NH4HF2 (Pmna): calculated and measured properties

Formation energy
- calculated, r²SCAN+rVV10: -1.184 eV/atom
- measured: -191.9 kcal/mol, or -1.04 eV/atom (formation enthalpy, solid, single crystal, 298 K)
- measured: -807 kJ/mol, or -1.05 eV/atom (formation enthalpy, orthorhombic, 298 K)

Volume
- calculated, r²SCAN+rVV10: 7.36 Å³/atom
- measured: 7.87 Å³/atom (diffraction)

Density
- calculated, r²SCAN+rVV10: 1.61 g/cm³
- measured: 1.5 g/cm³ (solid, 298 K)